SiAl2C in R-3m by DFT-PBEsol => bulk modulus 123 GPa
AuAgTa3 in Fmm2, ordered I4mm structure by DFT-PBEsol => density of states within about 0.4 eV of the Fermi level 0.584 states/eV per atom
TiBaP2 in R-3m, cell parameters taken from BaHfP2 by OFR2 => computed band gap 0.0 eV
C24H20O4 in P21/c by HSE06+D3(BJ) => computed band gap 0.9 eV
Sn2O3H2 in R-3 by G0W0+BSE => median energy of the optical transitions 7.098 eV
C7H9N in C2/c, pressure: 6 GPa by rVV10 (remark: without LO-TO splitting) => highest zone-center phonon frequency 3139 cm⁻¹
PbCu4GeS4Se2 in Cm by DFT-PBEsol => volume 20 Å³ per atom
CoRh6Ag in P4/mmm by HISS (remark: not the ground state) => net magnetic moment 0.0 μB per atom
ZrW4TaN6 in P-6m2 by DFT-r2SCAN => density of states within about 0.4 eV of the Fermi level 0.395 states/eV per atom
Pt3HgIn2 in P4/mmm, +1.5% biaxial strain in the (001) plane by DFT-r2SCAN => density of states within about 0.2 eV of the Fermi level 0.426 states/eV per atom, mean in-plane stress, positive in tension 0.479 GPa
ZnMgS2 in Pmc21, -3.6% [010] uniaxial strain, lateral dimensions fixed by DFT-PBEsol => mean electron effective mass 0.22 electron masses
K2NiF4-type FeSr2O4, UUDD spin arrangement by LDA+U => largest spin moment on one atom 3.557 μB [experiment: FeSr2O4 (I4/mmm): ordered moment 2.65 μB (for Fe, 1.8 K, neutron powder diffraction)]
Sn2FeBa3O9 in P-3m1, pressure: 5 GPa by AM05 => density of states within about 0.4 eV of the Fermi level 0.178 states/eV per atom, spin polarisation near the Fermi level -1.03 %, largest spin moment on one atom 3.145 μB
GaB3N2As2 in P-6m2, on the lattice of AlB3N2As2 by rev-vdW-DF2 => density of states within about 0.2 eV of the Fermi level 0.277 states/eV per atom
Y2Se3 in P-3m1, +2.25% shear strain between [1-100] and [0001] by DFT-HSE06 => onset of strong absorption (10 per μm) 2.764 eV, reflectance at 589 nm 27.84 %, refractive index at 589 nm 3.234, extinction coefficient at 589 nm 0.001, refractive index at 193 nm 2.087, extinction coefficient at 193 nm 2.208
2H-silver aluminum oxide by DFT-PBEsol => volume 11 Å³ per atom [experiment: volume 11.09 Å³/atom (diffraction)]
Ge3STe2 in Cm by DFT-r2SCAN => volume 26 Å³ per atom
CuGa2PS2 in I-4m2, +1.5% uniaxial strain along [001] by sX-LDA => computed band gap 1.5 eV
SnSi5C2 in Pmm2 by sX-LDA => computed band gap 0.0 eV
Y2Li2SiS6 in Cc by DFT-HSE06 => volume 22 Å³ per atom
Zr6CuP2 in P-62m by DFT-HSE06 => lowest optical phonon at the zone centre (negative if imaginary) 122.9 cm⁻¹
Hg3PbSSe3 in P3m1 by DFT-r2SCAN => volume 31 Å³ per atom
MnZrTe4 in P-3m1 by DFT-HSE06 => computed band gap 0.0 eV
cubic potassium tantalum oxide, (110) in-plane biaxial strain of +1% by DFT-HSE06 => volume 13 Å³ per atom [experiment: unstrained KTaO3 (Pm-3m): volume 12.69 Å³/atom (298 K, diffraction)]